Task: estimate the BLYP result for the neutral point defect H_i in tetragonal Ba4Ga (space group I4/m) (25-atom cell).
Answer: electronic DOS in a window of about ±0.4 eV centered on the Fermi energy 0.893 states/eV per atom

Q: What does PBEsol+U give for monoclinic Sr3CuPtO6 (space group C2/c) (remark: not the ground state)?
A: The largest local spin magnetic moment μ_spin is 0.000 μ_B.

Q: What does PBEsol give for the monoclinic La2Ag2O5 (100) surface (space group C2/m) (6.1 Å film)?
A: The surface energy is 0.63 J/m2.

Task: estimate the HSEsol result for the (101) surface of BaSr2Sc2O6 (space group I4/mmm) (12.0 Å film).
Answer: calculated direct band gap 3.898 eV

Q: What does revTPSS give for the (001) surface of RuAl2 (space group I4/mmm) (16.8 Å film)?
A: The calculated band gap is 0.00 eV.
Measurements on bulk RuAl2 (Fddd) find a band gap of 0.3 eV (polycrystal, 95% dense, Arrhenius fit of resistivity above 500 K).

Task: estimate the r2SCAN result for the (010) surface of In2Ga2N3As (space group Cm) (6.8 Å film).
Answer: calculated band gap 0.79 eV

Q: What does HISS+SOC give for Cs2Ga2As2O (space group C2/m) (remark: doubtful)?
A: The orientationally averaged effective hole mass (harmonic average) is 0.578 m₀.

Q: What does MACE-MPA-0 (machine-learned potential) give for the point defect Tl_Al in tetragonal ScFe2Al4 (space group I4/mmm) (1 in 16)?
A: The energy of substitution is 1.86 eV.